{"compound": "orthorhombic Co2TaY2", "space_group": "#71", "method": "PET-OMat-S (machine-learned potential)", "volume [Å³ per atom]": 19}
{"compound": "orthorhombic SiS2", "space_group": "#72", "system": "+2% [001] uniaxial strain", "method": "MACE-MPA-0+D3(BJ) (machine-learned potential)", "volume [Å³ per atom]": 25, "experiment": "unstrained SiS2 (Ibam): volume 24.96 Å³/atom (diffraction)"}
{"compound": "tetragonal PdIr4Ta5", "space_group": "#123", "method": "DFT-r2SCAN", "volume [Å³ per atom]": 16}
{"compound": "monoclinic CoSr2B2O6", "space_group": "#12", "method": "DFT-PBEsol", "volume [Å³ per atom]": 11}
{"compound": "double perovskite CoFeLa2O6", "space_group": "#148", "system": "-2.25% [0001] uniaxial strain", "method": "PET-OMat-S+D3(BJ) (machine-learned potential)", "volume [Å³ per atom]": 11}
{"compound": "TaNi7", "space_group": "P-6m2", "method": "DFT-r2SCAN", "volume [Å³ per atom]": 11}
{"compound": "triclinic C36H32O4", "space_group": "#2", "system": "external pressure of 1 GPa", "method": "rVV10", "volume [Å³ per atom]": 9, "experiment": "C36H32O4 (P-1) at ambient pressure: volume 9.74 Å³/atom (293 K, diffraction)"}
{"compound": "Hg5Se4Te", "space_group": "R3m", "system": "+1.5% biaxial strain in the (0001) plane", "method": "Stillinger-Weber (force field)", "volume [Å³ per atom]": 30}
{"compound": "rhombohedral AlAg3Ni3Ru", "space_group": "#160", "method": "SevenNet-0 (machine-learned potential)", "volume [Å³ per atom]": 14}
{"compound": "trigonal MoV2CrN4", "space_group": "#164", "system": "under biaxial strain of +2% in the (0001) plane", "method": "SCAN+rVV10", "volume [Å³ per atom]": 9}
{"compound": "inverse spinel TiMg2O4", "space_group": "#74", "method": "PET-MAD-S 1.6 (machine-learned potential)", "volume [Å³ per atom]": 11}
{"compound": "La4Pd3Rh", "space_group": "P-1", "system": "P1 order with 25% unlike pairs", "method": "PET-MAD-S 1.6 (machine-learned potential)", "volume [Å³ per atom]": 25}
{"compound": "KRuO3", "space_group": "P21/c", "system": "+0.5% biaxial strain in the (001) plane", "method": "DFT-PBEsol", "remark": "doubtful: the cell isn't fully relaxed", "volume [Å³ per atom]": 20}
{"compound": "monoclinic CH3Cl", "space_group": "#14", "system": "external pressure of 2 GPa", "method": "DFT (LDA)", "volume [Å³ per atom]": 9}
{"compound": "orthorhombic InPt2Ca2", "space_group": "#71", "method": "HISS+SOC", "volume [Å³ per atom]": 23}
{"compound": "rhombohedral Fe3Pt2Pd3", "space_group": "#166", "method": "MACE-MPA-0 (machine-learned potential)", "remark": "not the ground state", "volume [Å³ per atom]": 15}
{"compound": "rhombohedral ZrAl2SrO6", "space_group": "#155", "method": "SevenNet-l3i5 (machine-learned potential)", "volume [Å³ per atom]": 10}
{"compound": "MnP-type ZrTe", "system": "external pressure of 3 GPa", "method": "DFT-r2SCAN", "volume [Å³ per atom]": 24, "experiment": "ZrTe (Pnma) at ambient pressure: volume 24.20 Å³/atom (293 K, diffraction)"}
{"compound": "orthorhombic SnGa5Ru6", "space_group": "#65", "method": "DFT-PBEsol", "volume [Å³ per atom]": 14}
{"compound": "rhombohedral ordered In0.4Al0.6As0.2P0.8", "space_group": "#160", "system": "under biaxial strain of +1.6% in the (0001) plane", "method": "MACE-MPA-0 (machine-learned potential)", "volume [Å³ per atom]": 24}
{"compound": "monoclinic NiRh2Cs2S4", "space_group": "#8", "method": "PET-OMat-S (machine-learned potential)", "volume [Å³ per atom]": 26}
{"compound": "rhombohedral Ag2CaLi2As2", "space_group": "#166", "method": "DFT-PBEsol", "volume [Å³ per atom]": 18}
{"compound": "rhombohedral ordered Mg0.4Zn0.6S0.4Te0.6", "space_group": "#160", "system": "-3% [1-100] uniaxial strain", "method": "DFT-PBEsol", "volume [Å³ per atom]": 26}
{"compound": "orthorhombic VWNb2S8", "space_group": "#25", "method": "r2SCAN+D3(BJ)-ATM", "volume [Å³ per atom]": 19}
{"compound": "monoclinic Pt2Ir3Mo", "space_group": "#12", "method": "MACE-MPA-0 (machine-learned potential)", "volume [Å³ per atom]": 15}
{"compound": "monoclinic Sb2TeSeS", "space_group": "#12", "method": "rev-vdW-DF2", "volume [Å³ per atom]": 28}
{"compound": "orthorhombic ordered Sn0.5Ge0.5", "space_group": "#38", "system": "-1.5% [100] uniaxial strain", "method": "GFN1-xTB (tight binding)", "volume [Å³ per atom]": 20}
{"compound": "monoclinic Bi2Ba3Sb4", "space_group": "#15", "method": "PET-OMAD-S+D3(BJ) (machine-learned potential)", "volume [Å³ per atom]": 35}
{"compound": "B6As5Sb", "space_group": "Cm", "method": "DFT-PBEsol", "volume [Å³ per atom]": 14}
{"compound": "Ge3SiC2", "space_group": "Cm", "system": "at 5 GPa", "method": "GFN1-xTB (tight binding)", "volume [Å³ per atom]": 15}
{"compound": "orthorhombic IF5", "space_group": "#36", "system": "external pressure of 1 GPa", "method": "HSE06+D3", "volume [Å³ per atom]": 16, "experiment": "IF5 (C2/c) at ambient pressure: volume 15.91 Å³/atom (diffraction)"}
{"compound": "orthorhombic V2MgO5", "space_group": "#63", "system": "external pressure of 12 GPa", "method": "DFT-r2SCAN", "volume [Å³ per atom]": 11}